Calculated properties

Br₅CaFeK [No. 15]; r2SCAN+U+rVV10; mean spins with what they induce (Fe): 4 μB
Ga₃LaPd₂ [No. 191]; r2SCAN; plasma frequency: 5.58 eV; rms Fermi velocity: 7.56 ×10⁵ m/s; resistivity times mean free path: 12.8 ×10⁻¹⁶ Ω m²; lowest plasma frequency: 4.88 eV; highest plasma frequency: 5.90 eV; resistivity times mean free path along best axis: 11.4 ×10⁻¹⁶ Ω m²
Sr3Rh2Sn4 [C2/m]; r2SCAN; reflectance (450 nm): 42 %; reflectance (550 nm): 46 %; reflectance (633 nm): 47 %; reflectance (650 nm): 47 %
Au₅LaY₄ [No. 123]; r2SCAN; states at the Fermi level: 0.57 per eV per atom
Al₆CuPd₅ [No. 65]; r2SCAN; formation energy: -0.79 eV/atom
Pt6CuZn3 [P21/m]; r2SCAN; mean Bader basin volume (Pt): 17.2 Å³; mean Bader basin volume (Cu): 10.2 Å³; mean Bader basin volume (Zn): 10.0 Å³
Ba₈PtRh₃ [No. 166]; r2SCAN+rVV10; formation energy: -0.29 eV/atom
Al₄BaIr [No. 51]; r2SCAN; plasma frequency: 3.44 eV; rms Fermi velocity: 5.31 ×10⁵ m/s; resistivity times mean free path: 23.3 ×10⁻¹⁶ Ω m²; lowest plasma frequency: 2.99 eV; highest plasma frequency: 4.03 eV; resistivity times mean free path along best axis: 18.2 ×10⁻¹⁶ Ω m²
Ba₃Mn₂S₆ [No. 139]; r2SCAN+rVV10; log moment slope with log volume: 0.29; hydrostatic bulk modulus: 54.2 GPa
GeNiSr [No. 62]; r2SCAN; reflectance (450 nm): 37 %; reflectance (550 nm): 44 %; reflectance (633 nm): 47 %; reflectance (650 nm): 47 %
NiPd₂ [No. 139]; r2SCAN; quadrupole coupling size (Pd): 7.91 MHz; highest NQR line (Pd): 2.37 MHz
BaFe2(PO4)2 [P1]; r2SCAN+U; largest spin moment within a sphere: 3.47 μB [experiment: BaFe2(PO4)2 (R-3): ordered moment 5 μB (for Fe, powder neutron diffraction)]
HLaLiP [No. 129]; r2SCAN; electron effective mass: 0.35 m_e
TlBiHg2Br4 [Cm]; r2SCAN+rVV10; energy above hull: 97 meV/atom; cohesive energy: 2.11 eV/atom; density: 7.11 g/cm³; formation energy with spin-orbit coupling: -0.492 eV/atom
Rb2NaBAs2 [C2/m]; r2SCAN+rVV10; volume: 30.8 Å³/atom
Al₃MnTi₂ [No. 194]; r2SCAN; electrons per atom (filled shells, Ti 3d): 2.9; band centre from the Fermi level (filled shells, Ti 3d): -1.21 eV; electrons per atom (filled shells, Mn 3d): 5.7; band centre from the Fermi level (filled shells, Mn 3d): -2.51 eV; electrons per atom (filled shells, Al 3p): 2.6; band centre from the Fermi level (filled shells, Al 3p): -3.33 eV